Simulation summary

* MgV4AlC2 (space group P-6m2): r2SCAN+SOC DOS within ~0.2 eV of E_F 0.595 states/eV per atom
* Ge3 S5 Te1 (space group P31m): rVV10 C44 7.56 GPa, isotropic Poisson ratio (VRH) 0.315
* Al3 As2 In1 Sb2 (space group Amm2): SevenNet-0 (machine-learned potential) θ_D from elastic constants 237.1 K
* Al2 In3 N8 Sc3 (space group P2/m): r²SCAN formation enthalpy -1.03 eV per atom
* Al1 Ge1 O3 (space group P-31m), P = 5 GPa: r²SCAN (remark: doubtful: two programs disagree under PBEsol) minimum first-shell coordination distance d_min of Ge 1.776 angstrom, first-shell Ge bond distance (max.) 1.776 angstrom
* Mg3BN3 (magnesium boron nitride) (space group P63/m), P = 6 GPa: rev-vdW-DF2 calculated bandgap energy 2.33 eV
* Rh1 Ta1 (space group P4/mmm): r²SCAN a-axis lattice constant 2.857 angstrom, unit-cell edge length c 3.825 angstrom, ρ 15.10 g/cm³, mean nearest-neighbour distance 2.782 angstrom, mean bond length at the Ta site for 12-fold coordination 2.807 angstrom
* Ge5 Pb1 Si2 (space group P3m1): SCAN (remark: doubtful: it includes the strain energy of another functional's geometry) formation enthalpy 0.12 eV per atom
* Ca1 O6 Sb2 Ti1 (space group R3): DFT-LDA calculated minimum direct band gap 2.857 eV
* Hf5 In1 (space group P4/mmm): HSE DOS within ~0.2 eV of E_F 0.767 states/eV per atom
* Cd5 Mg1 S4 Se1 Te1 (space group Pm): r²SCAN formation enthalpy -0.87 eV per atom
* Hf2SnSTe3Se2 (space group P1): rVV10 DOS within ~0.4 eV of E_F 0.312 states/eV per atom
* Pd4S (tetrapalladium sulfide) (space group P-421c), +1.2% axial strain in the [100] direction: GGA-PBEsol DOS within ~0.2 eV of E_F 0.517 states/eV per atom, strain energy E_s 1.042 meV/atom, uniaxial stress σ (positive in tension) 1.903 GPa
* ordered SnSe0.5Te0.5 (space group Pmm2): PET-OMat-S (machine-learned potential) atomic volume 31.0 Å³/atom
* Bi1 K1 Mg1 (space group P4/nmm), P = 8 GPa: PET-MAD-S 1.6 (machine-learned potential) atomic volume 26.7 Å³/atom
* S3 Si1 Tl1 (space group P-31m), +1% isotropic strain within the (0001) plane: PET-OMAD-S+D3(BJ) (machine-learned potential) atomic volume 21.0 Å³/atom
* Cd2 S3 Se3 Zn4 (space group P3m1), -0.5% isotropic strain within the (10-10) plane: PET-OMAD-S (machine-learned potential) atomic volume 22.4 Å³/atom
* Ca4 Cl1 H1 N2 (space group R-3m): r²SCAN a-axis lattice constant 3.605 angstrom, unit-cell edge length c 37.19 angstrom, ρ 2.675 g/cm³, mean nearest-neighbour distance 2.514 angstrom
* S (sulfur) (space group P3221), uniaxial strain ∥ [0001]: +1.5%, transverse dimensions constant: HSE06+D3 mean nearest-neighbour distance 2.048 angstrom, minimum first-shell coordination distance d_min of S 2.046 angstrom, first-shell S bond distance (max.) 2.051 angstrom
* ordered Sc0.25Al0.75N (space group Amm2), P = 2 GPa: DD-PBE0 calculated minimum direct band gap 4.629 eV
* Al1 Cu1 (space group Cmme): EAM (force field) atomic volume 14.6 Å³/atom; vs measured: Al1 Cu1 (C2/m): volume = 14.03 Å³/atom (diffraction)
* alarsite (aluminum arsenate): r²SCAN atomic volume 13.7 Å³/atom; vs measured: volume = 13.63 Å³/atom (293 K, diffraction)
* Al1 C1 La1 N2 O2 (space group P3m1): r²SCAN (remark: without LO-TO splitting) highest optical phonon frequency at Γ 2127 cm⁻¹
* As2 Ba1 Cr1 Ni1 (space group I-4m2), +2.4% isotropic strain within the (100) plane: GGA-PBEsol lowest Γ-point phonon frequency excluding acoustic modes (imaginary reported as negative) 79.43 cm⁻¹